Computed values

MnCoIn intermetallic in I4mm, tetragonal by PBEsol -> crystal density 8.735 g cm⁻³, average nearest-neighbor distance ⟨dNN⟩ 2.563 Å, lattice parameter a 3.101 Å, lattice parameter c 9.040 Å, average distance from the In site to its 14 nearest neighbors 2.871 Å
InGa4P2As3 in Imm2, orthorhombic by r2SCAN -> crystal density 4.976 g cm⁻³, average nearest-neighbor distance ⟨dNN⟩ 2.418 Å, lattice parameter a 3.997 Å, cell length b 20.08 Å, lattice parameter c 5.657 Å, average distance from the As site to its 4 nearest neighbors 2.498 Å
Fe7Pd intermetallic in Pmmm, orthorhombic by PBEsol -> crystal density 8.822 g cm⁻³, average nearest-neighbor distance ⟨dNN⟩ 2.436 Å, lattice parameter a 2.857 Å, cell length b 4.066 Å, lattice parameter c 8.059 Å, average distance from the Pd site to its 14 nearest neighbors 2.670 Å
AuPbBi intermetallic in F-43m, cubic by r2SCAN -> crystal density 11.82 g cm⁻³, average nearest-neighbor distance ⟨dNN⟩ 3.035 Å, lattice parameter a 7.010 Å, minimum distance from Au to any other atom 3.035 Å
SrNiPdSn intermetallic in P-6m2, hexagonal by r2SCAN -> crystal density 6.723 g cm⁻³, average nearest-neighbor distance ⟨dNN⟩ 2.725 Å, lattice parameter a 4.479 Å, lattice parameter c 10.56 Å, average distance from the Sn site to its 6 nearest neighbors 2.625 Å
scandium titanium manganese oxide (ScTi2MnO6) in R3, rhombohedral by r2SCAN -> crystal density 4.449 g cm⁻³, average nearest-neighbor distance ⟨dNN⟩ 1.979 Å, lattice parameter a 5.221 Å, lattice parameter c 13.83 Å, average distance from the Mn site to its 6 nearest neighbors 2.195 Å
cubic perovskite rubidium nickel trifluoride by r2SCAN -> crystal density 4.995 g cm⁻³, average nearest-neighbor distance ⟨dNN⟩ 2.198 Å, lattice parameter a 4.059 Å, average distance from the Rb site to its 12 nearest neighbors 2.870 Å; vs observed: a = 4.074 Å; RbNiF3 (6H, P63/mmc): density = 4.74 g/cm³ (powder, X-ray density, X-ray diffraction)
Y3MnFeSb3O14 in R-3m by r2SCAN -> crystal density 5.920 g cm⁻³, average nearest-neighbor distance ⟨dNN⟩ 2.021 Å, lattice parameter a 7.385 Å, lattice parameter c 17.22 Å, average distance from the Y site to its 8 nearest neighbors 2.426 Å
gallium orthovanadate in Cmmm, orthorhombic by HSE06 -> crystal density 5.238 g cm⁻³, average nearest-neighbor distance ⟨dNN⟩ 1.862 Å, lattice parameter a 6.244 Å, cell length b 6.582 Å, lattice parameter c 2.849 Å, average distance from the V site to its 6 nearest neighbors 1.859 Å
Fe2Cu4InGa intermetallic in P4/mmm, tetragonal by PBEsol -> crystal density 8.891 g cm⁻³, average nearest-neighbor distance ⟨dNN⟩ 2.579 Å, lattice parameter a 3.777 Å, lattice parameter c 7.206 Å, average distance from the Cu site to its 13 nearest neighbors 2.692 Å
molybdenum niobium selenide (Mo3NbSe8) in P-6m2, hexagonal by r2SCAN+D3(BJ) -> crystal density 6.739 g cm⁻³, average nearest-neighbor distance ⟨dNN⟩ 2.544 Å, lattice parameter a 3.347 Å, lattice parameter c 25.71 Å, average distance from the Nb site to its 6 nearest neighbors 2.573 Å
Zr2SSe3 in P-1, triclinic by r2SCAN+D3(BJ) -> crystal density 4.884 g cm⁻³, average nearest-neighbor distance ⟨dNN⟩ 2.619 Å, lattice parameter a 6.651 Å, cell length b 7.516 Å, lattice parameter c 7.517 Å, average distance from the Zr site to its 6 nearest neighbors 2.658 Å